Computed values

| Crystal | Symmetry | System | Theory | Remark | Result | expt. |
|---|---|---|---|---|---|---|
| Ge1 Pb1 Y1 | Pm, monoclinic | - | rev-vdW-DF2 | - | ΔH_mix relative to YGe2 (Cmcm) and YPb2 (Cmcm) 75.97 meV/atom | - |
| Tl2O2ClI | Pmm2 | +3.6% biaxial strain in the (001) plane, other dimensions held | rVV10 | - | DOS within ~0.2 eV of EF 0.205 states/eV per atom; E_strain 21.19 meV/atom; mean biaxial stress (tension positive) 3.577 GPa | - |
| Ag1 Cu1 F6 | R-3, rhombohedral | biaxially strained by -1.2% in the (11-20) plane | r²SCAN+SOC | - | magnetic moment 0.00 Bohr magnetons per atom | - |
| Ge1 K1 P1 | R3m, rhombohedral | - | DFT (LDA) | - | K0 43 GPa | - |
| CuAu-ordered CuAlSe2 | - | +0.8% uniaxial deformation along [110] | rVV10 | - | volume per atom 21.9 Å³ per atom | unstrained CuAlSe2 (I-42d): volume = 21.54 Å³/atom (diffraction) |
| Ca2 Ni1 Pd1 Zn1 | Imm2, orthorhombic | - | DFT-r2SCAN | - | volume per atom 20.1 Å³ per atom | - |
| Ba2CaCl6 | P-62m | - | PET-OMat-S (machine-learned potential) | - | stiffness matrix element C44 17.57 GPa; ν_VRH 0.328; longitudinal sound velocity vl (polycrystalline) 3.924 km s⁻¹; polycrystalline transverse sound velocity 1.986 km s⁻¹; θD^el 219.5 K | - |
| Nb1 Ru1 Ta2 | Fm-3m, cubic | - | rev-vdW-DF2 | - | volume per atom 16.6 Å³ per atom | - |
| Mg2Zr2Cd | I4/mmm | - | DFT-r2SCAN | - | volume per atom 21.9 Å³ per atom | - |
| NaLi3Zr2Se6 | C2 | - | DFT-r2SCAN | - | mean electronic dielectric constant ε∞ 7.303; long-wavelength index of refraction (isotropic average) 2.702 | - |
| wurtzite-derived Zn2PN3 | - | biaxially strained by -1% in the (010) plane | DFT-r2SCAN | - | cell length a 9.236 Å; lattice parameter b 5.489 Å; cell parameter along the c axis 4.882 Å; D_calc 5.468 g/cm^3; average nearest-neighbor distance ⟨dNN⟩ 1.750 Å; min. N–1NN distance 1.609 Å | Zn2PN3 (Cmc21): a = 9.418, b = 5.44, c = 4.948 Å (powder X-ray diffraction, on the paper's own axes) |
| Te1 Ti3 | Cmcm, orthorhombic | - | DFT-PBEsol | - | DOS within ~0.2 eV of EF 0.944 states/eV per atom; G_Hill 40.74 GPa; modulus of elasticity (Hill average) 110.0 GPa; ν_VRH 0.349; longitudinal sound velocity vl (polycrystalline) 5.295 km s⁻¹; polycrystalline transverse sound velocity 2.548 km s⁻¹ | - |
| ordered InCl0.4Br0.6 | C2/m, monoclinic | - | DFT-PBEsol | doubtful | εs 31.4 | - |
| As2 Be2 Ca1 | P-3m1, trigonal | - | evGW0@r²SCAN | - | calculated minimum direct energy gap 2.650 eV | - |
| Si2 V1 W1 | P4mm, tetragonal | - | DFT-HSE06 | - | ΔHf -0.38 eV per atom | - |
| Ga1 Si1 V4 | P4/mmm, tetragonal | - | DFT-PBEsol | - | ΔHf -0.37 eV per atom | - |
| Ru2 Si1 | Fm-3m, cubic | - | DFT-PBEsol | without LO-TO splitting | ω_max(Γ) 405 cm^-1 | - |
| SrBeAsH | P3m1 | - | DFT-PBEsol | - | volume per atom 15.8 Å³ per atom | - |
| O2 Sc2 Si1 | I4/mmm, tetragonal | - | r²SCAN+rVV10 | - | DOS within ~0.4 eV of EF 0.227 states/eV per atom | - |
| Ba2LaNbO6 | I4/m | - | r²SCAN+rVV10 | - | calculated bandgap 3.58 eV | - |
| Ca1 Cu2 In1 S4 | I-42m, tetragonal | - | DFT-HSE06 | - | K0 62 GPa | - |
| N4 Ta1 Y3 | Cmmm, orthorhombic | - | DFT-HSE06 | - | DOS within ~0.2 eV of EF 0.177 states/eV per atom | - |
| As3 B1 In4 Sb2 | Cm, monoclinic | - | optPBE-vdW | - | calculated bandgap 0.00 eV | - |
| Cu1 P3 Si2 | Imm2, orthorhombic | - | PET-OMAD-S (machine-learned potential) | - | G_Hill 49.83 GPa; modulus of elasticity (Hill average) 128.4 GPa; ν_VRH 0.289; longitudinal sound velocity vl (polycrystalline) 7.103 km s⁻¹; polycrystalline transverse sound velocity 3.869 km s⁻¹; θD^el 493.2 K | - |
| ilmenite ZnSnO3 | - | - | DFT-PBEsol | without LO-TO splitting | ω_max(Γ) 607 cm^-1 | - |
| InAl2N3 | P3m1 | +1.5% uniaxial strain along [0001] | DFT-r2SCAN | - | calculated minimum direct energy gap 1.445 eV | - |
| HfZr2TiN2 | Pm | - | SevenNet-l3i5 (machine-learned potential) | - | lowest optical phonon frequency at Γ (imaginary shown as negative) 35.73 cm^-1 | - |
| Ti3Au2Ga | P4/mmm | on the lattice of Ti3Pt2Ga | DFT-r2SCAN | - | DOS within ~0.2 eV of EF 0.946 states/eV per atom; polarization-averaged intraband plasma energy 5.343 eV; in-plane Drude plasma frequency 6.118 eV; orientation-averaged ρλ product 7.929 10⁻¹⁶ Ω m²; ρλ perpendicular to the c-axis 5.997 10⁻¹⁶ Ω m²; ρλ product along [001] 22.30 10⁻¹⁶ Ω m² | - |
| Hf1 S4 Se2 V2 | P-3m1, trigonal | in the TiV2S4Se2 lattice | PBEsol+DMFT | - | largest persistent d-electron local moment in the paramagnet 0.673 μ_B; largest unscreened (instantaneous) d-shell local moment 1.915 μ_B; quasiparticle mass enhancement 1.641 | - |
| Ca1 Cu2 Ge1 S4 | I-42m, tetragonal | - | PET-OMAD-S (machine-learned potential) | - | lowest optical phonon frequency at Γ (imaginary shown as negative) 70.43 cm^-1 | - |
| Hf1 Pt1 Zn1 | Cmcm, orthorhombic | - | DFT-HSE06 | - | θD^el 267.0 K | - |
| Au1 Pd1 Ti1 | I4mm, tetragonal | - | DFT-r2SCAN | - | lowest optical phonon frequency at Γ (imaginary shown as negative) 130.9 cm^-1 | - |